Experimentally, HfO2 (P21/c) has a volume of 11.53 Å³/atom (diffraction). When rutile HfO2 (P42/mnm) is calculated with PET-OMAD-S (machine-learned potential), the cell volume per atom is 12 Å3/atom.
Experiment gives unstrained TaPO5 (P21/c) a volume of 14.08 Å³/atom (diffraction). We ran r²SCAN on TaPO5 (C2/c) (-3.6% biaxial strain in the (100) plane) and found that its cell volume per atom is 12 Å3/atom.
When calcium titanium zirconium oxide (Ca2TiZrO6) (P4/mmm) is calculated with SevenNet-l3i5 (machine-learned potential), the cell volume per atom is 13 Å3/atom.
When Se (P3121) is measured, the volume is 26.10 Å³/atom (diffraction). We ran r2SCAN+D4 on Se (P3121) (remark: doubtful: it relaxed to a cell whose proportions differ from the given one's by over 8%) and found that its cell volume per atom is 28 Å3/atom.
When zirconium molybdenum nitride (ZrMoN2) (P-3m1) (pressure: 7.5 GPa) is calculated with LDA, the cell volume per atom is 10 Å3/atom.
We ran LDA on LiAlS2 (R-3m) and found that its cell volume per atom is 15 Å3/atom.
We ran MACE-MPA-0 (machine-learned potential) on intermetallic RhCo (P-6m2) and found that its cell volume per atom is 13 Å3/atom.
We ran GGA-PBEsol on magnesium gallium aluminum oxide (Mg2GaAl3O8) (Cm) (-1.2% [010] uniaxial strain) and found that its cell volume per atom is 10 Å3/atom.
When Ca4Al2TaNbO12 (I4/mmm) is calculated with MACE-MPA-0 (machine-learned potential), the cell volume per atom is 12 Å3/atom.
We ran GGA-PBEsol on intermetallic Ti2VMn2Zn3 (Amm2) (remark: doubtful) and found that its cell volume per atom is 14 Å3/atom.
Experimentally, ZnS (F-43m) has a volume of 19.84 Å³/atom (diffraction). When zinc-blende ZnS (F-43m) is calculated with GGA-PBEsol, the cell volume per atom is 19 Å3/atom.
We ran r²SCAN on Ga2HfZrP4F2 (Imm2) and found that its cell volume per atom is 19 Å3/atom.